| Compound | Space group | System | Functional | Remark | Result | measured |
|---|---|---|---|---|---|---|
| CsVSe2 | C2/c | - | GGA-PBEsol | without LO-TO splitting | highest-frequency Γ mode without LO–TO splitting 358 cm⁻¹ | - |
| Hf4SiP | P4/mcc | (101) surface, 10.1 Å film | rev-vdW-DF2 | doubtful: it includes the strain energy of another functional's geometry | surface formation energy 2.3 J/m2 | - |
| LaGa4Al | Cmcm | (110) surface, 4.3 Å film | HSE | - | density of states N(E) averaged over approximately E_F ± 0.2 eV 0.409 states/eV per atom | - |
| (11-20)-oriented hexagonal burnt lime surface | P6_3/mmc | thickness t = 9.9 Å | HISS | - | IP 5.3 eV | - |
| (001)-oriented orthorhombic Hf3CoGe2 surface | Pnma | thickness t = 5.1 Å | r2SCAN+rVV10 | - | density of states N(E) averaged over approximately E_F ± 0.2 eV 0.788 states/eV per atom | - |
| NaRuBi2O6 | P21/c | - | SevenNet-l3i5 (machine-learned potential) | not the ground state | minimum optical phonon frequency ω_min at the Γ point (imaginary modes negative) 49.82 cm⁻¹ | - |
| tetragonal Hf3Ru4Fe | P4/mmm | neutral Hf on the Ru site (9-fold site), 32-atom supercell | GGA-PBEsol | - | density of states N(E) averaged over approximately E_F ± 0.4 eV 0.497 states/eV per atom; spin polarisation near the Fermi level -12.15 %; net μ_spin per cell 13.77 μB; largest single-site spin moment (m_max) 2.851 μB | - |
| CaPdPtGe2 | I-4m2 | Co substituting for Pd, 1 in 5 | GGA-PBEsol | - | substitutional energy 0.7 eV | - |
| (11-20)-oriented trigonal CrMo3C2N2 surface | P3m1 | thickness t = 4.2 Å | GGA-PBEsol | - | surface formation energy 3.2 J/m2 | - |
| triclinic SiGe | P1 | Ga replacing Si (site 6 of 7), 1 out of 14 | HSE | - | computed largest energy gap near the Fermi level 0.759 eV; computed HOMO-LUMO gap 0.000 eV | Si0.5Ge0.5 (alloy, amorphous): optical gap = 1.45 eV (film, hydrogenated a-Si,Ge:H, about 50 at.% Ge, glow discharge, Tauc plot) |
| (101)-oriented tetragonal PoGa2Se4 surface | I4/m | thickness t = 9.7 Å | revTPSS | - | electron affinity 4.2 eV | - |
| hexagonal lanthanum sulfofluoride | P-6m2 | Cl replacing F, 1 out of 18 | SevenNet-l3i5 (machine-learned potential) | - | substitutional energy 3.9 eV | - |
| CoNi | C2/m | (001) surface, 7.5 Å film | r²SCAN | - | magnetic moment 1.3 μB per atom | - |
| tetragonal PbCl2F | I4/mmm | - | LDA | - | mean atomic volume 31 Å3/atom | - |
| (100)-oriented tetragonal WRuNi2 surface | I-4m2 | thickness t = 3.7 Å | HSE | - | density of states N(E) averaged over approximately E_F ± 0.2 eV 0.830 states/eV per atom | - |
| monoclinic CaCuGa2Sn | C2 | - | GGA-PBEsol | - | mean atomic volume 20 Å3/atom | - |
| 2H-AgNiO2 | P63/mmc | - | HSE | - | density of states N(E) averaged over approximately E_F ± 0.4 eV 0.269 states/eV per atom; spin polarisation near the Fermi level 99.99 %; largest single-site spin moment (m_max) 1.220 μB | AgNiO2 (2H delafossite, charge-ordered tripled cell, P6322): ordered moment = 1.552 μB (for Ni, 4 K, neutron powder diffraction) |
| tetragonal HfZrPt12Ag2 | I4/mmm | - | GGA-PBEsol | - | mean atomic volume 16 Å3/atom | - |
| orthorhombic MgCd3SeTe3 | Amm2 | neutral Se vacancy, 32 atoms per supercell, pure elements as reference | PET-OMAD-S (machine-learned potential) | - | formation energy E_f 2.6 eV | - |
| monoclinic InGa3Al2P6 | C2 | neutral In on the Al site, 36-atom supercell | DD-PBE0 | - | computed largest energy gap near the Fermi level 2.167 eV; computed HOMO-LUMO gap 2.167 eV | - |
| rhombohedral Sc4RhNi2 | R-3m | neutral Ni interstitial, 28-atom supercell | WC | - | density of states N(E) averaged over approximately E_F ± 0.4 eV 0.669 states/eV per atom | - |
| monoclinic In7FeSe8 | Cm | dopants far apart | r2SCAN+D3(BJ) | - | net μ_spin per cell 8 μB; largest single-site spin moment (m_max) 3.542 μB | - |
| rhombohedral MnIr2Al4 | R-3m | - | GGA-PBEsol | - | bulk modulus K 170 GPa | - |
| Al6PAs3Sb2 | P3m1 | neutral Al vacancy (site 6 of 6), 48-atom cell | r²SCAN | - | average outward displacement of the defect's nearest neighbors -0.196 Å; maximum host-atom displacement Δr_max 0.238 Å | - |
| tetragonal CoPt4Ni4 | I4/mmm | Fe replacing Ni, 1 out of 12 | OFR2 | - | density of states N(E) averaged over approximately E_F ± 0.4 eV 1.186 states/eV per atom; spin polarisation near the Fermi level -48.35 %; net μ_spin per cell 21.37 μB; largest single-site spin moment (m_max) 3.106 μB | - |
| tetragonal dizirconium silicide | I4/mcm | Ir replacing Zr, 1 out of 16 | GGA-PBEsol | - | density of states N(E) averaged over approximately E_F ± 0.4 eV 0.601 states/eV per atom | - |
| (010)-oriented monoclinic LaTeO4F surface | C2/m | thickness t = 7.6 Å | HISS | - | computed band gap E_g 6.1 eV | - |
| CaPtAl | Pnma | (100) surface, 10.6 Å film | WC | - | work function φ 3.7 eV | - |
| (010)-oriented orthorhombic W3Mo2Ni surface | Amm2 | thickness t = 4.8 Å | HSE | - | computed band gap E_g 0.0 eV | - |
| trigonal InGeTe3 | P-31m | free-standing 2D crystal, 1 layer thick | r2SCAN+D3(BJ) | - | computed lowest direct band-gap energy E_dir 1.331 eV | - |
| (100)-oriented tetragonal Sr2As surface | I4/mmm | thickness t = 11.9 Å | r²SCAN | - | surface formation energy 0.5 J/m2 | - |
| rhombohedral RbNa2Au3BiSb | R3m | - | GGA-PBEsol | - | bulk modulus K 27 GPa | - |